Simulation summary

Calculations on a free-standing 2D crystal of BiInSnTe₄ (uniaxial Δa/a0 = +2%, with a the shortest lattice vector) with DFT (PBEsol) yield a strain energy per atom of 1.166 meV/atom and a uniaxial stress (tension positive) of 0.973 N/m. Calculations on RbVBr3 (P63/mmc) (+1.5% uniaxial strain along [1-100]) with DFT (PBEsol) yield a volume per atom of 29.7 Å³/atom. Measurements on unstrained RbVBr3 (P63/mmc) find a volume of 29.85 Å³/atom (diffraction). Calculations on AgSc2AlO5 (P3m1) with r²SCAN+rVV10 yield a me* of 0.61 m0. Calculations on Ag₄Ge₃Sr (#123) with hybrid DFT (HSE06) yield a D(E) averaged from about 0.2 eV below to about 0.2 eV above EF of 0.309 states/eV per atom. With DFT (r2SCAN), we obtain for Cs₂I₆NaYb (#225) a me* of 0.94 m0. With PET-OMAD-S (machine-learned potential), we obtain for γ-Li₃O₄P (+3% biaxial strain parallel to (010)) (remark: without LO-TO splitting) a highest phonon wavenumber at q = 0 (without LO–TO splitting) of 1101 cm^-1. Measurements on unstrained Li3O4P (Pnma) find a highest zone-centre phonon of 1153 cm⁻¹ (powder, infrared absorption). Calculations on SeTe₇W₄ (#8) with rev-vdW-DF2 yield a calculated minimum direct band gap of 0.922 eV. With SevenNet-l3i5 (machine-learned potential), we obtain for Ag₄InSc₅ (#123) a volume per atom of 21.0 Å³/atom. With evGW0@PBEsol, we obtain for AsB₈P₆Sb (#38) (-2.4% [001] uniaxial strain) a calculated minimum direct band gap of 1.407 eV. Calculations on Au₂In₂S₃Te (#5) with hybrid DFT (HSE06) yield a me* of 0.31 m0. With mBEEF, we obtain for K2NiF4-type Ca₂GeO₄ (+1% [110] uniaxial strain) a calculated minimum direct band gap of 4.351 eV. With HSE06+D3(BJ), we obtain for C13H6Se12 (P-1) (remark: doubtful: it includes the strain energy of another functional's geometry) a formation energy of 0.41 eV/atom.